Crystal  Space group  System  Theory  Mean atomic volume [A^3/atom]  experiment
rhombohedral Rh  R3̄m  -  PET-OMAD-S (machine-learned potential)  13.5  Rh (Fm-3m): volume 13.75 Å³/atom (diffraction)
orthorhombic Si₂CGe  Fmm2  -  SevenNet-0 (machine-learned potential)  16.6  -
triclinic SiGeO₄  P1  pressurized to 2 GPa  r²SCAN  12.3  -
rhombohedral Ti₂N  R3̄m  pressurized to 8 GPa  SCAN+rVV10  11.9  Ti2N (I41/amd) at ambient pressure: volume 12.58 Å³/atom (diffraction)
half-Heusler TiPtGe  -  -  AM05  17.3  -
ilmenite-type ZnGeO₃  R3̄  +3% equibiaxial strain in (112̄0)  rigid-ion Morse (force field)  10.1  -
cinnabar (HgS)  -  -  HSE06+D3(BJ)  22.9  volume 23.55 Å³/atom (diffraction)
rhombohedral Ga₃AlN₄  R3m  -  PBE0  11.1  -
2H-AuAlO₂  P6₃/mmc  -  HSE  11.1  -
SrGeN2O8  C2/m  -  CAM-B3LYP  10.7  -
MoSi2-type Au2Al  I4/mmm  -1% biaxial strain in the (001) plane  MACE-MPA-0 (machine-learned potential)  16.9  -
Mo2O3  R-3c  +1% uniaxial strain along [11-20]  GGA-PBEsol  10.3  -
cubic BaSrAuAs  F4̄3m  -  HSE  29.9  -
Hf3InN  Pm-3m  -  GGA-PBEsol  17.2  -
rhombohedral Ba₄N₂FBr  R3̄m  -  HSE  26.0  -
monoclinic ScSb₃STe₅  Pm  -  r2SCAN+D3(BJ)  31.1  -